1. trigonal LiNbO3, ε_biax = +1% in the (0001) plane, all other strains zero: HSE06 theoretical minimum vertical band gap 5.067 eV; vs measured: unstrained LiNbO3 (R3c): smallest direct gap 3.8 eV (single crystal, optical absorption)
2. Ga3Al3P4Sb2 (Pmm2): TASK theoretical minimum vertical band gap 1.550 eV
3. Y5InN6 (P2/m), +0.8% biaxial strain parallel to (010): GW (G0W0@r2SCAN) theoretical minimum vertical band gap 1.309 eV
4. hexagonal InGaO3, -0.8% biaxial strain parallel to (11-20): CAM-B3LYP theoretical minimum vertical band gap 6.718 eV; vs measured: unstrained InGaO3 (β-Ga2O3 type, C2/m): band gap 3.3 eV (approximate)
5. ScNbO4 (C2/m), +2.4% biaxial strain in the (001) plane, other dimensions held: DSH theoretical minimum vertical band gap 6.665 eV; vs measured: unstrained ScNbO4 (monoclinic wolframite-type, P2/c): band gap 4.8 eV (powder, UV-vis diffuse reflectance)
6. K2TlTaSe4 (I-42m), -3.6% biaxial strain parallel to (001): HSE06 theoretical minimum vertical band gap 2.824 eV
7. Ga2Al2PN3 (Pmm2): HISS theoretical minimum vertical band gap 1.024 eV
8. Be2Zn3SSe4 (R3m), pressure: 2 GPa: HSE06 theoretical minimum vertical band gap 3.105 eV
9. LiZnP (F-43m), pressure: 3 GPa: HSE06 theoretical minimum vertical band gap 2.759 eV
10. Ag2Se (Cmcm), fixed Ag2S cell: HSE06 (remark: doubtful: it relaxed to a cell whose proportions differ from the given one's by over 8%) theoretical minimum vertical band gap 1.601 eV; vs measured: unstrained Ag2Se (P212121): band gap 0.07 eV (approximate)
11. dolomite (CaMgC2O6): HISS theoretical minimum vertical band gap 8.893 eV
12. CdBiO2Cl (P21/m): PBE0 theoretical minimum vertical band gap 4.983 eV